When Rb2AgBi (Cmcm) is calculated with r2SCAN+SOC, the mean electron mass is 0.18 electron masses.

In the lab, KP3Zn4 (R-3m) shows a volume of 20.19 Å³/atom (200 K, diffraction). When KP$_3$Zn$_4$ (#166) is calculated with DFT (r2SCAN), the volume is 20 Å³ per atom.

As measured, TiO2 (phase not stated) has a formation enthalpy of -944.7 kJ/mol (298 K). When titania-B is calculated with hybrid DFT (HSE06) (remark: doubtful: it includes the strain energy of another functional's geometry), the energy of formation is -3.3 eV per atom.

When tetragonal Sc$_2$Hf$_2$BiSb (#107) is calculated with DFT (PBEsol), the volume is 23 Å³ per atom.

In the lab, LiZnAs (F-43m) shows a band gap of 1.5 eV (direct). We ran PBEsol+D3(BJ) on half-Heusler LiZnAs (F-43m) and found that its calculated band gap is 0.6 eV.

When trigonal NbSnSSe$_3$ (#156) is calculated with rVV10 (remark: without LO-TO splitting), the top optical phonon is 304 cm⁻¹.

When Sr2AlSbO6 (I4/m) is calculated with hybrid DFT (HSE06), the calculated band gap is 4.3 eV.

When orthorhombic MgHgS$_2$ (#26) is calculated with MACE-MPA-0 (machine-learned potential), the shear modulus (Hill average) is 15.96 GPa, the Young's modulus (Hill average) is 43.34 GPa, the Poisson's ratio (Hill average) is 0.358, the longitudinal speed of sound in a polycrystal is 3.884 km/s, the transverse speed of sound in a polycrystal is 1.827 km/s and the elastic Debye temperature is 209.1 K.

When trigonal RaMgPH (#156) is calculated with HSEsol, the calculated band gap is 2.6 eV.

We ran hybrid DFT (HSE06) on MgCaZn3O5 (Imm2) and found that its calculated band gap is 3.1 eV.

When hexagonal LaHBrI (#186) is calculated with r2SCAN+D3(BJ), the calculated band gap is 3.7 eV.

We ran DFT (r2SCAN) on YTiC (P4/nmm) (on the lattice of YTiO) and found that its mean distance to the nearest neighbour is 2.069 Å and its mean distance from the C site to its 6 nearest neighbours is 2.345 Å.

Measurements on InGa3N4 (alloy, P63mc) find a band gap of 2.55 eV (film, 105 nm, 295 K, optical transmission). When tetragonal InGa$_3$N$_4$ (#115) is calculated with hybrid DFT (HSE06), the calculated band gap is 2.0 eV.

When tetragonal LiBaSH (#129) is calculated with DFT (PBEsol), the mean electron mass is 0.41 electron masses.

We ran OFR2 on tetragonal SrLa$_2$AlC (#123) (on the lattice of SrLa2AlO) and found that its density of states within about 0.2 eV of the Fermi level is 1.004 states/eV per atom.

We ran DFT (PBEsol) on rhombohedral MgZr$_2$C (#166) (remark: without LO-TO splitting) and found that its top optical phonon is 580 cm⁻¹.